DFT results

[PBE] TiNbCo4 (Pmma, no. 51), +0.8% (010) biaxial strain: net magnetic moment = 0.18 μB per atom
[PET-OMat-S (machine-learned potential)] Ge2Y2Te5 (P-3m1, no. 164): formation energy = -0.77 eV per atom
[rev-vdW-DF2] ordered ReS0.5Se1.5 (P3m1, no. 156) (remark: doubtful: it includes the strain energy of another functional's geometry): formation energy = -0.14 eV per atom
[PBE] wurtzite AlAs (P6_3mc, no. 186), lattice fixed to that of GaAs (remark: without LO-TO splitting): highest zone-center phonon frequency = 343 cm⁻¹ [experiment: unstrained AlAs (zinc blende, F-43m): highest zone-centre phonon = 363 cm⁻¹ (Raman)]
[r2SCAN] cubic perovskite BaRuO3 (Pm-3m) (remark: doubtful): bulk modulus = 172 GPa
[PBE] ordered CoNiSi0.5Ge0.5 (Pm, no. 6), +0.75% strain applied along the [001] axis: density of states within about 0.4 eV of the Fermi level = 0.788 states/eV per atom, energy relative to the unstrained cell = 0.412 meV/atom, uniaxial stress, positive in tension = 1.443 GPa
[PBE] Zr3Si5C8 (P3m1), +2% uniaxial strain along [0001], other dimensions held: hole mass (harmonic mean over directions) = 0.379 m_e, energy relative to the unstrained cell = 5.633 meV/atom, uniaxial stress, positive in tension = 7.123 GPa
[PET-OMat-S (machine-learned potential)] L12 Ni3Fe (Pm-3m, no. 221): energy relative to the R-3m structure = -71.91 meV/atom